DFT results

DFT (r2SCAN) gives orthorhombic KMgB3O6 (No. 20) a density ρ of 2.14 g/cm³ and a cohesive energy E_c of 6.04 eV per atom.
r2SCAN+rVV10 gives monoclinic LaTh3C4 (No. 8) a density ρ of 8.82 g/cm³, a cohesive energy E_c of 7.10 eV per atom and a N(E_F) of 0.47 per eV per atom.
DFT (r2SCAN) predicts that ScRhZrRuTe2 (R3m) has an average volume per atom of 21 Å³ per atom.
r2SCAN+rVV10 predicts that cinnabar HgTe has a density ρ of 8.79 g/cm³ and a cohesive energy E_c of 1.75 eV per atom. Measurements on HgTe (F-43m) find a density of 8.079 g/cm³ (single crystal, 290 K) and a cohesive energy of 295 kJ/mol (heats of formation).
r2SCAN+U predicts that R-MnO2 has an average volume per atom of 10 Å³ per atom. In experiments on MnO2 (Pnma), the volume is 9.85 Å³/atom (diffraction).
DFT (r2SCAN) gives the (100) face of pyrite-type MgSe2 an E_vac − E_VBM of 5.7 eV.
DFT (r2SCAN) gives KBa3Sr2Mn6O18 (P63/mcm) a magnetic moment per atom of 0.0 μB/atom.
hybrid DFT (HSE06) gives orthorhombic BaCu2ZrS4 (No. 17) a calculated minimum vertical gap between the valence and conduction bands of 2.58 eV and a bandgap calculated with spin–orbit coupling (SOC) of 2.43 eV.